crystal, symmetry, theory, remark, result, measured
Ga2AlIn3Sb6, P31m, r2SCAN, -, frequency of the highest optical mode at Γ in the computed cell 294.6 cm⁻¹; enthalpy of mixing ΔH_mix from the P3m1 end members InGaSb2 and InAlSb2 1.416 meV/atom, -
BiNi2, Fd-3m, r2SCAN, without LO-TO splitting, highest phonon wavenumber at q = 0 (without LO–TO splitting) 252 cm⁻¹, -
Sr2SeTe, R3m, r2SCAN, -, crystallographic density Dx 4.593 g cm⁻³; mean NN distance 3.210 angstrom; a-axis length 4.506 angstrom; unit cell dimension c 23.55 angstrom; minimum nearest-neighbour distance for Sr 3.157 angstrom, -
Pb3SnS4, Amm2, rVV10, -, volume 27 Å3/atom, -
InScO3, Pnma, HSE06, -, calculated band gap 4.4 eV, -
WLu6O12, R-3, BLYP, doubtful: it includes the strain energy of another functional's geometry, ΔEf -3.4 eV per atom, -
LuSbTe, I4/mmm, MACE-MPA-0 (machine-learned potential), -, ΔEf -1.0 eV per atom, -
Hf6CO2, P-31m, HSE06, -, calculated band gap 0.0 eV, -
zinc-blende ZnS, F-43m, WC, -, volume 20 Å3/atom, volume 20.51 Å³/atom (diffraction)
PtMn3, P4mm, PBEsol+DMFT, not the ground state, calculated band gap 0.0 eV, "PtMn3 (cubic L1_2, Pm-3m): band gap 0 eV (metallic, no gap)"
HfSrF6, R-3m, MS0, -, electron effective mass m* 0.92 m_e, -
CrNi2Ag, P4/mmm, PBEsol, without LO-TO splitting, highest phonon wavenumber at q = 0 (without LO–TO splitting) 306 cm⁻¹, -
AuRh2Ge, P4/mmm, r²SCAN+rVV10, -, volume 15 Å3/atom, -
LaFe2Ge2, I4/mmm, GAM, -, lowest zone-center optical phonon frequency (negative if imaginary) 118.3 cm⁻¹, -
RuNi3Al4, Im-3m, PET-OMat-S (machine-learned potential), without LO-TO splitting, highest phonon wavenumber at q = 0 (without LO–TO splitting) 389 cm⁻¹, -
Cu8NiTi3, P-3m1, r2SCAN, -, crystallographic density Dx 7.793 g cm⁻³; mean NN distance 2.548 angstrom; a-axis length 5.201 angstrom; unit cell dimension c 6.463 angstrom; Ti-site bond length averaged over the 12 nearest neighbours 2.639 angstrom, -